* Ag (Fm-3m), +1.5% biaxial strain in the (111) plane: HSE06 DOS within ~0.2 eV of EF 0.235 states/eV per atom, ⟨vF⟩ 16.16 10⁵ m/s
* tetragonal Al4 Hf2 La1 (I4/mmm, No. 139): HISS+SOC DOS within ~0.2 eV of EF 0.507 states/eV per atom
* orthorhombic Ga3 Hf2 Zr1 (Cmmm, No. 65), (001) biaxial strain, ε = +2.25%: HSE06 DOS within ~0.2 eV of EF 0.557 states/eV per atom, strain energy Es 11.14 meV atom⁻¹, average in-plane stress (tensile positive) 4.173 GPa
* rocksalt niobium monocarbide, +2.25% strain along [111], no Poisson relaxation: HSE06 DOS within ~0.2 eV of EF 0.293 states/eV per atom, ⟨vF⟩ 10.06 10⁵ m/s, strain energy Es 10.53 meV atom⁻¹, applied uniaxial stress (σ > 0 for tension) 12.96 GPa
* tetragonal Al1 Ca1 Lu2 O1 (P4/mmm, No. 123): AM05 DOS within ~0.2 eV of EF 0.426 states/eV per atom
* trigonal Mn2 Sb2 Yb1 (P-3m1, No. 164): r²SCAN+SOC (remark: 4f moments left out) DOS within ~0.2 eV of EF 0.117 states/eV per atom, maximum atom-resolved spin moment 4.050 μB, maximum absolute m_orb over all atomic sites 0.010 μB [experimental value: ordered moment 3.6 μB (trigonal CaAl2Si2-type, for Mn, neutron diffraction)]
* cubic Ag1 Cu2 Ta1 (Fm-3m, No. 225): PBEsol+SOC DOS within ~0.2 eV of EF 0.394 states/eV per atom, ⟨vF⟩ 4.099 10⁵ m/s
* In3AlNSb3 (Amm2), +1.5% shear strain between [010] and [001]: r²SCAN+D3(BJ) DOS within ~0.2 eV of EF 0.203 states/eV per atom, strain energy Es 0.464 meV atom⁻¹, shear component of the stress tensor 0.371 GPa
* cubic Mo1 Nb6 Sn1 (Pm-3, No. 200): r2SCAN (remark: doubtful) DOS within ~0.2 eV of EF 0.610 states/eV per atom
* rhombohedral Au3 In4 (R-3m, No. 166): r2SCAN DOS within ~0.2 eV of EF 0.346 states/eV per atom
* NbNi (P4/mmm): MS2 DOS within ~0.2 eV of EF 0.886 states/eV per atom, ⟨vF⟩ 4.472 10⁵ m/s
* tetragonal Ru3 V2 Zn1 (P4/mmm, No. 123): HSE06 DOS within ~0.2 eV of EF 0.379 states/eV per atom, Voigt–Reuss–Hill shear modulus 129.5 GPa, E_VRH 329.9 GPa, stiffness matrix element C11 436.0 GPa, stiffness matrix element C12 176.1 GPa, stiffness matrix element C13 153.6 GPa
* orthorhombic Ag1 Pd2 Sr2 (Immm, No. 71), +0.75% [010]/[100] shear strain: PBEsol DOS within ~0.2 eV of EF 0.336 states/eV per atom, strain energy Es 0.157 meV atom⁻¹, shear component of the stress tensor 0.279 GPa
* fluorite-type CoSi2 (Fm-3m), +3% biaxial strain in the (110) plane: SCAN+rVV10 DOS within ~0.2 eV of EF 0.338 states/eV per atom, ⟨vF⟩ 7.397 10⁵ m/s, strain energy Es 18.28 meV atom⁻¹, average in-plane stress (tensile positive) 7.052 GPa
* orthorhombic Ru1 V3 (Immm, No. 71): MS-PBEl DOS within ~0.2 eV of EF 0.623 states/eV per atom, ⟨vF⟩ 4.433 10⁵ m/s
* cubic Ga1 Mn1 (P2_13, No. 198): HISS DOS within ~0.2 eV of EF 0.424 states/eV per atom, electron spin polarization in an energy window around EF -42.87 %, maximum atom-resolved spin moment 4.353 μB
* cubic In1 Pt2 Y1 (Fm-3m, No. 225): r2SCAN DOS within ~0.2 eV of EF 0.419 states/eV per atom, ⟨vF⟩ 8.896 10⁵ m/s
* hexagonal Co1 Ti3 (P6_3/mmc, No. 194): optB88-vdW DOS within ~0.2 eV of EF 1.619 states/eV per atom
* Pb2CaAsBr2Cl (P4/mmm): PBEsol DOS within ~0.2 eV of EF 0.145 states/eV per atom, Voigt–Reuss–Hill shear modulus 16.29 GPa, E_VRH 42.88 GPa, stiffness matrix element C11 86.47 GPa, stiffness matrix element C12 19.05 GPa, stiffness matrix element C13 12.31 GPa
* trigonal Ru3 Si2 (P-3m1, No. 164): WC DOS within ~0.2 eV of EF 1.046 states/eV per atom
* inverse Heusler Mn2RuSn (F-43m), -0.5% biaxial strain in the (111) plane: BEEF-vdW DOS within ~0.2 eV of EF 1.020 states/eV per atom, ⟨vF⟩ 2.049 10⁵ m/s, electron spin polarization in an energy window around EF -51.77 %, maximum atom-resolved spin moment 3.463 μB
* tetragonal Al2 In1 Ir3 (P4/mmm, No. 123), keeping the Ni3InAl2 lattice: r2SCAN DOS within ~0.2 eV of EF 0.221 states/eV per atom, unscreened plasma energy averaged over polarisation directions 4.816 eV, Drude ħω_p (ab-plane component) 5.027 eV, Drude plasma frequency for light polarized along c 4.365 eV, direction-averaged ρλ 19.65 10⁻¹⁶ Ω m², ρλ perpendicular to the c-axis 18.33 10⁻¹⁶ Ω m²
* L12 AgCu3: HSEsol (remark: doubtful) DOS within ~0.2 eV of EF 0.288 states/eV per atom, ⟨vF⟩ 10.59 10⁵ m/s
* trigonal Ge3 S2 Se3 Te1 (P3m1, No. 156), keeping the Hf3S2Se3Te lattice: rVV10 DOS within ~0.2 eV of EF 0.448 states/eV per atom
* orthorhombic Pt1 W1 (Pmma, No. 51), keeping the TaPt lattice: mBEEF DOS within ~0.2 eV of EF 0.666 states/eV per atom, ⟨vF⟩ 3.974 10⁵ m/s
* tetragonal Sc1 Si1 Y1 (P4/nmm, No. 129): HSEsol DOS within ~0.2 eV of EF 0.486 states/eV per atom, Voigt–Reuss–Hill shear modulus 62.74 GPa, E_VRH 151.1 GPa, stiffness matrix element C11 144.4 GPa, stiffness matrix element C12 61.28 GPa, stiffness matrix element C13 38.62 GPa
* orthorhombic Cr1 Rh2 (Immm, No. 71): r²SCAN+rVV10 (remark: not the ground state; doubtful: a missing or small moment may come from starting with too little spin, or none) DOS within ~0.2 eV of EF 1.195 states/eV per atom
* tetragonal Cd2 Ni1 Rh1 (P4/mmm, No. 123): HSE06 DOS within ~0.2 eV of EF 0.229 states/eV per atom, ⟨vF⟩ 7.735 10⁵ m/s, Voigt–Reuss–Hill shear modulus 56.28 GPa, E_VRH 148.2 GPa, stiffness matrix element C11 228.8 GPa, stiffness matrix element C12 59.96 GPa
* orthorhombic Ni5 V1 (Cmmm, No. 65): HSE06 DOS within ~0.2 eV of EF 0.573 states/eV per atom
* cubic Cd1 Ni4 Sc1 (F-43m, No. 216): HSE06 DOS within ~0.2 eV of EF 0.444 states/eV per atom
* tetragonal Cu1 Mo2 Ti3 (P4/mmm, No. 123): TPSS DOS within ~0.2 eV of EF 1.117 states/eV per atom
* tetragonal Rh6 Ta1 V1 (P4/mmm, No. 123): PBEsol+SOC DOS within ~0.2 eV of EF 0.536 states/eV per atom